DFT results

Calculations on Mg3Hg2Se5 (I-4m2) with r²SCAN+rVV10, averaged at 300 K yield an average hole effective mass of 0.87 m_0.
With r²SCAN, we obtain for LiSrIn4 (Cmcm) an rms electron velocity at the Fermi level of 7.72 10⁵ m/s, an ωp,a of 5.37 eV, a plasma frequency along the b axis of 4.42 eV and a plasma frequency ωp along c of 3.57 eV.
Calculations on the (201) surface of BaPd2Bi (Pnma) with r²SCAN yield an E_vac − EF of 3.28 eV.
With r²SCAN, we obtain for tetragonal Cu8Ni4Sr (I4/mmm) an incompressibility of 129 GPa.
With r²SCAN+rVV10, we obtain for orthorhombic CuK2NbS4 (Fddd) a ΔEf of -1.23 eV/atom.
Calculations on cubic Mg3NiO4 (Pm-3m) with Meep, on r²SCAN+U with the gap of HSE06 yield a wire-grid extinction ratio (ER) at λ = 248 nm of 0.2 dB and a wire-grid transmission for the passed polarisation at 248 nm of 100 %.
Calculations on Ta8Mo (I4/mmm) with r²SCAN yield an average volume per atom of 17.7 Å³ per atom.
Calculations on double perovskite InO6Sr2Ta with Boltzmann equation in r²SCAN yield a wave-like tunneling fraction of the lattice thermal conductivity at 300 K from the Boltzmann transport equation with r2SCAN of 12.55 %, a κL anisotropy (max/min) at 300 K from the r²SCAN phonon BTE of 1.07, a κ_lat along the lowest-conductivity axis (T = 300 K, r²SCAN) of 3.97 W m-1 K-1, an average phonon linewidth-to-frequency ratio at 300 K from the Boltzmann transport equation with r2SCAN of 2.80 % and a direction-averaged lattice contribution to the thermal conductivity at 300 K from Boltzmann transport theory at the r2SCAN level of 4.09 W m-1 K-1.
Calculations on LiYW2O8 (P2/c) with r²SCAN yield an average volume per atom of 12.2 Å³ per atom.
With HSE, we obtain for rhombohedral Cu3ScSe3 (R-3) an average volume per atom of 18.8 Å³ per atom.
Calculations on monoclinic As2HNaO8V (Pc) with r²SCAN+U (remark: the magnetic order is undecided) yield a maximum on-site magnetic moment of 0.80 μB, a spontaneous magnetization of 0.08 T and an E(lowest non-FM order) − E(FM) of 0.0 meV per magnetic atom.
Calculations on 1T-HfS2 (P-3m1) with HSE06+D3 yield an electronic part of the relative permittivity (εel) of 7.39, a frequency of the softest optical mode at the Brillouin-zone center of 167 cm-1 and a frequency of the highest optical mode at the Γ point (LO–TO splitting included) of 347 cm-1. In the lab, it shows an electronic permittivity of 6.2 (in the basal plane, infrared reflectivity).
With Boltzmann equation in the hybrid HSE06, we obtain for pyrochlore O7Sm2Ti2 (temperature: 300) an average fractional linewidth Γ/ω at T = 300 K from the HSE06 phonon BTE of 32.90 %.
Calculations on tetragonal GaRhZr4 (I422) with phonons alone in r²SCAN, at 300 K yield an electron MFP at 300 K (r²SCAN, incl. SOC correction if any) of 2.4 nm and a ρph(300 K) from r2SCAN with any SOC correction of 79.11 μΩ-cm.
Calculations on orthorhombic As3Sc4Se (Cmmm) with r²SCAN yield an incompressibility of 91 GPa.
Calculations on monoclinic Mg2Na3S6Sb (C2/m) with HSE yield an average volume per atom of 20.1 Å³ per atom.
With r²SCANh, we obtain for ilmenite NaSbO3 (R-3) a ΔEf of -1.78 eV/atom.
With r²SCAN, we obtain for orthorhombic O5Sc2Zr (Pnma) a high-frequency dielectric constant ε∞ (r2SCAN) of 5.25.
Calculations on orthorhombic Cu2GeSe3 (Imm2) with r²SCAN yield a ΔEf of -0.29 eV/atom. Experimentally, Cu2GeSe3 (Imm2) has a formation enthalpy of -173.9 kJ/mol (298 K, EMF).
Calculations on the tetragonal Nb5Te2 (001) surface (I4/mmm) with r²SCAN+rVV10 yield an E_vac − EF of 4.00 eV.
Calculations on Cd2TeS (R3m) with r²SCAN+rVV10 yield an incompressibility of 50 GPa.
With r²SCAN, we obtain for grattarolaite (Fe3O7P) (remark: without scattering by spins) a phononic thermal conductivity κph parallel to the crystallographic a axis at 300 K from the BTE at the r2SCAN level of 4.36 W m-1 K-1, a b-axis κl at T = 300 K obtained by solving the BTE with the r²SCAN functional of 4.36 W m-1 K-1, a lattice thermal conductivity κL in the c direction at 300 K from the phonon BTE with the r2SCAN functional of 4.40 W m-1 K-1, a lattice contribution to the thermal conductivity at 300 K (directional average, single isotope per element, r2SCAN + BTE) of 4.38 W m-1 K-1 and a highest principal lattice thermal conductivity (LTC) at 300 K from an r2SCAN phonon BTE calculation of 4.40 W m-1 K-1.
Calculations on cubic Cu6MnS8Ta (F-43m) with r²SCAN (remark: without scattering by spins) yield a phononic thermal conductivity κph parallel to the crystallographic a axis at 300 K from the BTE at the r2SCAN level of 5.27 W m-1 K-1, a b-axis κl at T = 300 K obtained by solving the BTE with the r²SCAN functional of 5.27 W m-1 K-1, a lattice thermal conductivity κL in the c direction at 300 K from the phonon BTE with the r2SCAN functional of 5.27 W m-1 K-1, a lattice contribution to the thermal conductivity at 300 K (directional average, single isotope per element, r2SCAN + BTE) of 5.32 W m-1 K-1 and a highest principal lattice thermal conductivity (LTC) at 300 K from an r2SCAN phonon BTE calculation of 5.27 W m-1 K-1.
Calculations on orthorhombic Te5Zr (Cmcm) with rev-vdW-DF2 yield a ρ_calc of 6.02 g/cm³, an energy relative to competing phases of -6 meV atom⁻¹ and a density of states at the Fermi level of 0.06 per eV per atom. When it is measured, the density is 6.102 g/cm³ (X-ray lattice constants).
With ensemble Monte Carlo (on r²SCAN's valleys corrected by HSE06), we obtain for chalcopyrite GeMgP2 an electron velocity roll-off from the peak field Ep to 2E_p of 15 %, an electron peak velocity v_peak of 0.86 10⁷ cm/s, a field required for 90% of maximum electron velocity of 65 kV/cm, a longitudinal electron mobility (∥ E, Monte Carlo) of 240 cm2/V·s, an average energy per electron in an electric field of 100 kV/cm of 0.126 eV and a transient electron drift velocity averaged over the initial 50 nm at 100 kV/cm of 0.90 10⁷ cm/s.
Calculations on CuAlSiSe4 (I-4) with MPB, on r²SCAN with the gap of HSE06 yield a minimum center-to-center spacing of two waveguides at a wavelength of 1550 nm of 1596 nm.
With r²SCAN, we obtain for the triclinic Fe4GaMn (01-1) surface (P-1) a surface energy γ of 1.91 J/m2.
With r²SCAN+rVV10, we obtain for the tetragonal AgInTe3Zn (106) surface (I-42d) a surface energy γ of 0.43 J/m2.
With an optimally tuned hybrid with spin-orbit coupling, we obtain for hexagonal AlBBaF2O3 (P-62c) a calculated band gap of 10.32 eV. As measured, it has an optical gap of 7.52 eV (UV absorption edge).
With r²SCAN, we obtain for monoclinic MoN3Y (C2/c) an average volume per atom of 14.9 Å³ per atom.
With r²SCAN, we obtain for orthorhombic Bi2CaRh (Cmcm) an a* − b* of -6.1.
Calculations on the cubic Ag7Pt (111) surface (Fm-3m) with r²SCAN yield a surface energy γ of 1.02 J/m2.